First-principles data

Q: What does r2SCAN+rVV10 give for the 1T-PtTe2 (0001) surface?
A: The work function is 4.5 eV.
Experiment gives PtTe2 (1T, P-3m1) a work function of 4.65 eV (single crystal, (001) face, ultraviolet photoelectron spectroscopy).